Ga₃InAs₂Sb₂ (R3m) by PET-OMat-S (machine-learned potential) → elastic constant C44 25.12 GPa, Poisson's ratio (Hill average) 0.256, Vickers hardness (empirical estimate) 4.240 GPa
TaTi₃Si₄ (tantalum titanium silicide) (Pmmm), Sb(Si) (site 2 of 2), 1 in 16 by PBEsol → lattice constant a 3.563 Å, lattice constant b 4.430 Å, lattice constant c 7.557 Å, mean distance from the doped site to its 12 nearest neighbours 2.888 Å, change in volume per atom 2.933 %
TiHfSrBaO₆ (Pmmm) by PBEsol+U → elastic Debye temperature 543.6 K
TiPtSi₂ (titanium platinum silicide) (Pmn2₁), (100) facet, 4.0 Å film by PET-OMat-S (machine-learned potential) → surface energy 1.15 J/m²
K₂PdH₄ (potassium palladium hydride) (I4/mmm), V(K)⁰, 35-atom cell, from the pure elements by PBEsol → formation energy 1.23 eV
zinc-blende gallium nitride by PBE → volume 11.7 Å³ per atom; vs experiment: GaN (P63mc): volume 11.52 Å³/atom (diffraction)
GeSi₇ (R3m), Ga(Ge), under +1% of biaxial strain in the (0001) plane ({111} on the underlying cubic axes), 1 in 4 by GFN1-xTB (tight binding) → calculated gap between filled and empty levels 0.000 eV
antimony selenide (Pnma), 2D slab, 1 layer by r2SCAN+rVV10 → ionization energy 5.35 eV; vs experiment: Sb2Se3 (orthorhombic, Pbnm setting, Pnma): ionisation energy 5.13 eV ((100) face, XPS valence band edge and secondary electron cut-off)
Co2B (I4/mcm) by LDA (remark: doubtful: it includes the strain energy of another functional's geometry) → formation energy -0.33 eV per atom
TaNb₂C₃ (tantalum niobium carbide) (P3̄m1), Ti(Nb), 1 in 8 by PBEsol → substitution energy -0.78 eV
HfTiTe₄ (hafnium titanium telluride) (P3̄m1), Oᵢ⁰, 24-atom cell by r2SCAN+rVV10 → density of states within about 0.4 eV of the Fermi level 0.309 states/eV per atom
intermetallic TiWMoNi (F4̄3m) by SevenNet-0 (machine-learned potential) → bulk modulus 220 GPa
intermetallic Ti₂IrCo₂Al (Amm2) by PET-OMat-S (machine-learned potential) (remark: without LO-TO splitting) → highest zone-center phonon 371 cm⁻¹
NaCrSe₂ (sodium chromium selenide) (R3̄m), (112̄0) facet, 7.6 Å film by PBE (remark: doubtful: the gap is so narrow that the bands may be crossed or inverted) → calculated band gap 0.08 eV
bcc thallium, (111) facet, 5.7 Å film by PET-OMAD-S (machine-learned potential) → surface energy 0.42 J/m²; vs experiment: Tl (phase not stated): mean surface energy 0.562 J/m² (545 K, in vacuum or argon)
beta-silicon nitride, V(Si)⁰, 28-atom cell by PBE → net spin moment of the cell 3.909 μB, largest spin moment on one atom 0.816 μB
Y₄P₂Se₃ (P6̄m2) by TPSS → formation energy -1.47 eV per atom
Ta₃TiC₄ (tantalum titanium carbide) (Pm3̄m), V(C)⁰ (next to 6 Ta), 32-atom cell, from the pure elements by PBE → formation energy 0.48 eV
Ge₄SOSeTe (Pm) by HSE06@PBE → calculated band gap 0.85 eV
RuCoNi2Si8 (P2/m), Zn substituting for Ni (site 2 of 2), 1 in 4 by PBE → density of states within about 0.4 eV of the Fermi level 0.293 states/eV per atom
MnP-type nickel monosilicide, (010) facet, 8.4 Å film by PBE → calculated band gap 0.00 eV; vs experiment: bulk NiSi (Pnma): band gap 0 eV (a metal, no gap)
CsTlBr3 (Pm-3m) by PBE → volume 40.4 Å³ per atom
Ge₂Bi₂Te₅ (Cm) by HSE06 (remark: doubtful: the k-points may have missed a band edge, or a crossing of bands) → calculated band gap 0.46 eV
intermetallic Th₂Al (I4/mcm), (101) facet, 13.5 Å film by PBEsol → density of states within about 0.2 eV of the Fermi level 1.184 states/eV per atom